Simulation summary

[DFT (PBE)] β-FeB (Pnma), (001) surface, 6.0 Å film: electronic DOS in a window of about ±0.2 eV centered on the Fermi energy = 0.630 states/eV per atom, spin polarization ratio near the Fermi energy = -37.83 %, max. atomic spin moment m_s = 2.080 Bohr magnetons
[DFT (PBE)] Ga2AlAs3 (Imm2), (010)-oriented surface, 12.2 Å film: surface energy per unit area = 0.5 J/m²
[DFT (PBEsol)] hcp Y (P63/mmc), (10-10) surface, 9.3 Å film: electronic DOS in a window of about ±0.2 eV centered on the Fermi energy = 1.973 states/eV per atom
[PET-OMat-S (machine-learned potential)] NaAg2In3S6 (C2/m): polycrystalline shear wave velocity = 1.926 km s⁻¹, θ_D from the mean sound velocity = 232.0 K
[r²SCAN+rVV10] CrSiTe3 (R-3), two-dimensional structure, 1 layer: valence band maximum below the vacuum level = 5.2 eV
[DFT (r2SCAN)] InGaSSe, neutral selenium monovacancy in a sheet, 36-atom cell (remark: doubtful): valence band maximum below the vacuum level = 5.7 eV
[MACE-MPA-0+D3(BJ) (machine-learned potential)] c-BP: mean atomic volume = 11 Å³/atom [lab value: volume = 11.68 Å³/atom (diffraction)]
[DFT (PBEsol)] MoReS2Te2 (Imm2), (110)-oriented surface, 15.0 Å film: work function φ = 4.8 eV